* NaAgLiSb in P63mc: r2SCAN average volume per atom 22.0 A^3/atom
* intermetallic Ca$_{3}$Hg$_{2}$Ga in P4/mmm: LDA average volume per atom 24.0 A^3/atom
* Mg$_{2}$SeTe in P3m1, -1% biaxial strain parallel to (0001): CHGNet 0.3.0 (machine-learned potential) average volume per atom 30.3 A^3/atom
* beta-WB in Cmcm, -0.5% uniaxial strain along [001]: r2SCAN average volume per atom 10.3 A^3/atom [experiment: unstrained WB (I41/amd): volume 10.27 Å³/atom (diffraction)]
* AgCu$_{2}$VSe$_{4}$ (silver copper vanadium selenide) in P$\bar{4}$2m: PBEsol average volume per atom 22.9 A^3/atom
* NaGaIn$_{2}$F$_{6}$ (sodium gallium indium fluoride) in R$\bar{3}$m: HSE06 average volume per atom 15.4 A^3/atom
* LaSc3S4 in Pm-3m: WC average volume per atom 19.5 A^3/atom
* NaKTa2S4 in P-3m1: PBEsol average volume per atom 18.4 A^3/atom
* L11 CuPt: HSE03 average volume per atom 13.7 A^3/atom
* NaSbTe2 in R3m: r2SCAN average volume per atom 32.3 A^3/atom
* Cd$_{3}$ZnSe$_{4}$ (cadmium zinc selenide) in P$\bar{4}$3m: PBEsol average volume per atom 26.6 A^3/atom
* Be$_{4}$SeTe$_{3}$ in Amm2: PBEsol average volume per atom 21.7 A^3/atom